Simulation summary

crystal & space group & system & functional & remark & result & experimental value \\
\hline
LaCuP & No. 194 & - & r²SCAN+rVV10 & - & electric field gradient V$_{zz}$ at the Cu site 4.79 10²¹ V/m²; copper quadrupole asymmetry parameter 0.00; ⁶³Cu nuclear quadrupole resonance frequency 12.74 MHz; C$_{Q}$(⁶³Cu) 25.48 MHz & - \\
Li$_{2}$ReO$_{3}$ & No. 167 & - & r2SCAN & - & mass density 7.83 g/cc; E$_{hull}$ (compound itself excluded from the hull) 116 meV per atom; E$_{coh}$ per atom 5.05 eV atom⁻¹ & - \\
Ta$_{2}$MoH$_{2}$ & No. 8 & - & r2SCAN & - & volume per atom 11.3 Å^3/atom & - \\
ZnGa4 & P4/mmm & - & r²SCAN+rVV10 & - & volume per atom 18.2 Å^3/atom & - \\
BaHfN2 & P4/nmm & - & HSE06 & - & computed electronic band gap 2.24 eV & band gap = 2.17 eV (polycrystal, optical absorption edge) \\
AgTaO$_{3}$ & No. 167 & temperature: 300 & Boltzmann equation in r²SCAN & - & average lattice thermal conductivity at room temperature (r2SCAN) 5.15 W/m·K & - \\
NdNbO4 & P21/c & - & r²SCAN, of the electrons alone, at long wavelengths & - & real part of the refractive index 2.208; birefringence magnitude 0.079 & - \\
K$_{2}$ZnSn$_{2}$Se$_{6}$ & No. 130 & - & r²SCAN+rVV10 & - & formation energy from the elements -0.86 eV atom⁻¹ & - \\
Li$_{2}$PtSn & No. 131 & spin polarisation off & r2SCAN & - & volume per atom 15.8 Å^3/atom & - \\
Cd$_{2}$SeBr$_{2}$ & No. 164 & - & derived from a calculation of effective masses (r²SCAN on HSE06+D3's structure, without spin-orbit coupling) & - & mean in-plane m$_{e}$* (r²SCAN) 0.24 mₑ & - \\
NaLi$_{2}$Br$_{3}$ & No. 164 & - & r2SCAN & - & constant-volume dP/dT at room temperature calculated with the r2SCAN functional 3.84 MPa/K; isentropic pressure derivative of temperature (∂T/∂p)_S at room temperature (r2SCAN meta-GGA) 25.4 K/GPa & - \\
RbSrRh4As4 & Cmmm & - & r2SCAN & - & volume per atom 21.0 Å^3/atom & - \\
CaInSe & No. 129 & - & r²SCAN+rVV10, from the optical spectrum & - & intraband plasma frequency 4.52 eV & - \\
SrMgGa3 & I-4m2 & - & r2SCAN & - & volume per atom 22.0 Å^3/atom & - \\
GaSi$_{3}$P & No. 31 & - & r2SCAN & - & E$_{hull}$ (compound itself excluded from the hull) 15 meV per atom; E$_{coh}$ per atom 4.24 eV atom⁻¹ & - \\
CaIBr & No. 14 & temperature: 300 & Boltzmann equation in PET-MAD, on a structure that the potential relaxed and DFT didn't & - & off-diagonal fraction κ$_{OD}$/κ$_{L}$ at room temperature (phonon Boltzmann transport, MLFF) 18 %; 4-phonon scattering normalised by total scattering for heat-transporting modes at room temperature (phonon Boltzmann equation, MLFF) 7 %; MFP below which phonons contribute 50% of κ$_{lat}$ at room temperature (ML potential, BTE) 12.7 nm & - \\
NiV$_{3}$S$_{6}$ & No. 2 & - & LDA & - & TD-DFT optical penetration depth δ$_{p}$ at λ = 30.4 nm 43.0 nm; TD-DFT optical penetration depth δ$_{p}$ at λ = 58.4 nm 10.2 nm; reflectivity at 30.4 nm (TDDFT) 0.17 %; reflectivity at 58.4 nm (TDDFT) 23.2 %; optical penetration depth at 30.4 nm divided by that at 58.4 nm 4.2 & - \\
CuZn$_{2}$AlS$_{4}$ & No. 82 & - & r2SCAN & - & maximum eigenvalue of the hole effective-mass tensor 1.825 mₑ; splitting between the top two valence bands at the VBM 0.00 eV & - \\
LiCdBO3 & P-6 & - & r2SCAN & without LO-TO splitting & highest Γ-point phonon frequency 1325 cm-1 & - \\
SrMg$_{4}$Ge & No. 63 & - & r2SCAN & - & volume per atom 24.6 Å^3/atom & - \\
LiZnI$_{7}$ & No. 1 & - & r²SCAN, of the electrons alone & - & real part of the refractive index 2.269 & - \\
SiSe$_{2}$ & No. 146 & - & r2SCAN & - & mass density 3.52 g/cc; E$_{hull}$ (compound itself excluded from the hull) 36 meV per atom; E$_{coh}$ per atom 3.73 eV atom⁻¹ & SiSe2 (Ibam): density = 3.65 g/cm³; SiSe2 (phase not stated): cohesive energy = 3.61 eV per atom (heats of formation) \\
CsNaO & No. 31 & - & r²SCAN+rVV10 & - & volume per atom 22.4 Å^3/atom & - \\
TaMo$_{4}$ & No. 139 & - & r2SCAN & - & volume per atom 16.1 Å^3/atom & - \\
ordered Zr$_{0.5}$Ti$_{0.5}$O$_{2}$ & No. 30 & - & r2SCAN & - & volume per atom 11.3 Å^3/atom & - \\
VCoP$_{2}$ & No. 194 & - & r2SCAN & - & mass density 5.67 g/cc; E$_{coh}$ per atom 4.69 eV atom⁻¹; Fermi-level density of states 0.56 per eV per atom & - \\
Ba$_{8}$RhBi & No. 148 & - & r2SCAN & - & formation energy from the elements -0.32 eV atom⁻¹ & - \\
orthorhombic SiP2 & Pnma & - & r²SCAN+rVV10 & without LO-TO splitting & highest Γ-point phonon frequency 544 cm-1 & SiP2 (Pa-3): highest zone-centre phonon = 485 cm⁻¹ (Raman scattering) \\
Ba7Mg26P7 & P4/mmm & - & PBEsol & - & formation energy from the elements -0.29 eV atom⁻¹ & - \\
LiPo & No. 187 & - & r²SCAN+rVV10 & - & formation energy from the elements -0.64 eV atom⁻¹ & - \\
Lu$_{6}$FeSb$_{2}$ & No. 189 & - & PBEsol & - & computed electronic band gap 0.00 eV & - \\
LiMgF3 & P-1 & - & r2SCAN & - & volume per atom 9.9 Å^3/atom & - \\